C₃₄H₄₄ (P1̄), at 3 GPa by HSE06+D3 -> volume 7.0 Å³ per atom [lab value: C34H44 (P-1) at ambient pressure: volume 8.63 Å³/atom (223 K, diffraction)]
Sn₂TeSe₆ (P3̄1m) by rev-vdW-DF2 -> volume 26.8 Å³ per atom